Calculated properties

At the r²SCAN level, Cu4GaAl3 (space group #123) shows a density of states within about 0.2 eV of the Fermi level of 0.251 states/eV per atom.

According to PET-MAD-S 1.6 (machine-learned potential), CaHfN2 (space group R-3m) has a volume of 12.9 Å³/atom.

Measurements on unstrained Fe3Ga (Fm-3m) find an ordered moment of 2.18 μB (for Fe, 298 K, site D). According to r2SCAN+SOC, D019 Fe3Ga (space group P63/mmc) (-0.8% uniaxial strain along [0001]) has a density of states within about 0.2 eV of the Fermi level of 0.552 states/eV per atom, a largest spin moment on one atom of 2.480 μB and a largest orbital moment on one atom, in size of 0.044 μB.

At the r²SCAN level, Li3H3I2ClBr3 (space group #8) shows a lattice constant a of 7.278 Å, a lattice constant b of 12.76 Å, a lattice constant c of 7.560 Å, a density of 2.954 g/cm³, a mean distance to the nearest neighbour of 2.000 Å and a β of the conventional cell of 117.7 °.

At the r²SCAN level, Cs2CoCl4F2 (space group #139) (remark: doubtful: the cell and its end members may not have kept one structure) shows an energy of mixing from Cs2CoF6 and Cs2CoCl6 in the Fm-3m structure of 32.13 meV/atom.

Experimentally, CaSiO3 (P-1) has a volume of 13.36 Å³/atom (diffraction). According to r2SCAN+D3(BJ), cubic CaSiO3 perovskite has a volume of 9.0 Å³/atom.

At the r²SCAN level, CoPt2 (space group #71) (on the lattice of RhPt2) shows a mean distance to the nearest neighbour of 2.693 Å and a mean distance from the Co site to its 12 nearest neighbours of 2.747 Å.

According to PBEsol, AuCuSc2O4 (space group P-6m2) (at 4 GPa) (remark: without LO-TO splitting) has a highest zone-center phonon of 744 cm-1.

According to HSE06, Pb3S2Se (space group C2/c) (-2.4% biaxial strain in the (001) plane, other dimensions held) has a calculated smallest direct gap of 0.641 eV, an energy relative to the unstrained cell of 12.81 meV/atom and a mean in-plane stress, positive in tension of -3.268 GPa.

At the PBEsol level, Al2GeS (space group #122) (-0.5% biaxial strain in the (110) plane) shows a volume of 21.7 Å³/atom.

According to HISS, SrLaSi4 (space group #119) has a calculated band gap of 0.00 eV.

At the r2SCAN+SOC level, Ag2CdPbS4 (space group #121) (remark: doubtful: so small a gap may close between the k-points) shows a calculated band gap of 0.02 eV.

According to r²SCAN, CuScSiTe4 (space group I-4) has a calculated band gap of 0.94 eV.

According to rSCAN, GaAl3N2As2 (space group #35) has a density of states within about 0.4 eV of the Fermi level of 0.139 states/eV per atom.

According to PBEsol+D3, BaAlGaO4 (space group Cc) has a volume of 15.1 Å³/atom.

According to r²SCAN, Zr5TiO6 (space group #174) has a volume of 12.4 Å³/atom.

According to r²SCAN, AuO (space group #131) has a resistivity times mean free path, ρλ (in the basal plane) of 19.68 10⁻¹⁶ Ω m² and a resistivity times mean free path, ρλ (along c) of 17.06 10⁻¹⁶ Ω m².

According to r2SCAN-L, SnGe3 (space group #115) (+2.25% shear strain between [110] and [001]) has a density of states within about 0.2 eV of the Fermi level of 0.041 states/eV per atom.

According to SG4, CuPb2As3 (space group #9) has a density of states within about 0.4 eV of the Fermi level of 0.260 states/eV per atom.

According to PBEsol, MnRh2Ga (space group Fm-3m) has a volume of 13.3 Å³/atom.

According to HSE06, Sc6Bi3TeSe2 (space group #12) has a density of states within about 0.4 eV of the Fermi level of 0.423 states/eV per atom.

At the r²SCAN level, Fe3PbSi2 (space group #187) shows a volume of 15.9 Å³/atom.

According to PBEsol+DMFT, Hf3RuN4 (space group #65) has a largest lasting moment of a d shell in the paramagnet of 0.650 μB, a largest instantaneous moment of a d shell of 1.457 μB and a mass enhancement of the quasiparticles of 2.220.

According to r²SCAN, MgCdTe2 (space group #122) has a volume of 34.5 Å³/atom.

According to r²SCAN, Hf2Pd3Ag (space group #99) (+1% uniaxial strain along [001]) has a mean transverse strain of -0.310 %.

According to mBEEF, In2Al4P3As3 (space group #156) has an electron effective mass of 0.35 m_e.

At the LDA level, AuH4WNS4 (space group #82) shows a formation energy of -0.49 eV/atom.

At the r²SCAN level, L12 TaCo3 shows a density of states within about 0.2 eV of the Fermi level of 0.688 states/eV per atom and a mean Fermi velocity of 3.051 10⁵ m/s.

At the HSE06 level, Cs4Sn3PbSb4 (space group #156) shows a volume of 42.0 Å³/atom.

According to PBEsol, In3TiAl2Sb6 (space group #25) has a density of states within about 0.4 eV of the Fermi level of 0.329 states/eV per atom, a spin polarisation near the Fermi level of 66.41 % and a largest spin moment on one atom of 0.797 μB.

According to HSE03, MoGeSi (space group #43) has a calculated band gap of 0.00 eV.

According to r²SCAN, Sc2RhZn (space group #123) has a density of 6.135 g/cm³, a mean distance to the nearest neighbour of 2.815 Å, a lattice constant a of 3.229 Å, a lattice constant c of 6.703 Å and a mean distance from the Rh site to its 8 nearest neighbours of 2.797 Å.